Formula  Space group  Case  Functional  Remark  Result  measured
Ca4BiTe2I  I4/mmm, tetragonal  -  r2SCAN+D4+SOC  -  volume 33.0 Å³/atom  -
Pt3Au2  R-3m, rhombohedral  -  MACE-MPA-0 (machine-learned potential)  without LO-TO splitting  highest zone-center phonon frequency 151 cm-1  -
BaSi2  P6/mmm, hexagonal  -2% (11-20) biaxial strain  HSE06  -  theoretical band gap 0.00 eV  unstrained BaSi2 (orthorhombic BaSi2 type, Pnma): band gap = 1.3 eV (300 K, indirect)
Sr2CoZnO2Se2  P3m1, trigonal  -  HSE06  not the ground state  lattice constant a 4.028 Å; lattice constant c 11.78 Å; density 4.909 g/cm³; mean distance to the nearest neighbour 2.171 Å  -
ordered Sn0.5Ge3.5C  I-4m2, tetragonal  -  vdW-DF3-opt1  -  volume 19.2 Å³/atom  -
Ca2AlBiO6  I4/m, tetragonal  -  HSE06  -  theoretical smallest direct gap 3.054 eV  -
ordered Cd0.4Hg0.6Te  R3m, rhombohedral  -3% (0001) biaxial strain  HISS  -  volume 33.4 Å³/atom  -
L12 VCo3  -  -  r2SCAN  -  density of states within about 0.2 eV of the Fermi level 0.640 states/eV per atom; mean Fermi velocity 3.142 10⁵ m/s  -
Cu2In  I4/mmm, tetragonal  -  r2SCAN+SOC  -  density of states within about 0.2 eV of the Fermi level 0.214 states/eV per atom; mean Fermi velocity 12.54 10⁵ m/s  -
ordered Ba0.25Ca0.75Se  Cmmm, orthorhombic  -  r2SCAN  -  density 4.132 g/cm³; mean distance to the nearest neighbour 3.010 Å; lattice constant a 8.685 Å; lattice constant b 12.26 Å; lattice constant c 4.328 Å; mean distance from the Se site to its 6 nearest neighbours 3.067 Å  -
TaNb2Ag6In3  Cmmm, orthorhombic  -  HSE06  -  volume 18.6 Å³/atom  -
RuCo2Ni2  R-3m  -0.8% biaxial strain in the (0001) plane  PBEsol  -  theoretical band gap 0.00 eV  -
CaZrGa  P4/nmm  -  vdW-DF3-opt2  -  theoretical band gap 0.00 eV  -
SiO2  P1, triclinic  -  HSE06  -  theoretical smallest direct gap 7.550 eV  SiO2 (P42/mnm): optical gap = 8.75 eV (single crystal, 290 K, optical absorption threshold)
Cs2Bi2O5  P1, triclinic  under uniaxial strain of -2.25% in the [100] direction, other dimensions fixed  HSEsol  -  theoretical smallest direct gap 2.881 eV  -
Mn2GeSe4  Cmmm, orthorhombic  -  HSE06  not the ground state  shear modulus (Hill average) 31.43 GPa; Young's modulus (Hill average) 78.32 GPa; largest spin moment on one atom 4.535 μB; Poisson's ratio (Hill average) 0.246; longitudinal speed of sound in a polycrystal 4.204 km/s; transverse speed of sound in a polycrystal 2.440 km/s  -
Y3Fe2Cd  P4/mmm  -  HSE06  doubtful  bulk modulus 58 GPa  -
wurtzite Si0.5Ge0.5  P63mc, hexagonal  strained +2.4% in shear between [11-20] and [0001]  HSE06  -  lowest optical phonon at the zone centre (negative if imaginary) 76.95 cm⁻¹  -
ordered Mg0.5Zn0.5S0.75Se0.25  Pm, monoclinic  uniaxial strain ε = +0.8% along [010]  PBEsol+D3(BJ)  -  volume 21.1 Å³/atom  -
Cs2KSc3Te6  C2/m, monoclinic  -  PBEsol  without LO-TO splitting  highest zone-center phonon frequency 234 cm-1  -
Ti4NbCo  P4/mmm, tetragonal  strained +4.5% in shear between [001] and [100]  HSEsol  -  theoretical band gap 0.00 eV  -
BaRh2In  R-3m  -  MS-PBEl  -  formation energy -0.31 eV/atom  -
ZrTiAu  I4mm, tetragonal  -  r2SCAN+SOC  -  formation energy -0.44 eV/atom  -
4H-Ge  -  uniaxial strain ε = -2.4% along [11-20]  r2SCAN0  -  theoretical band gap 1.32 eV  -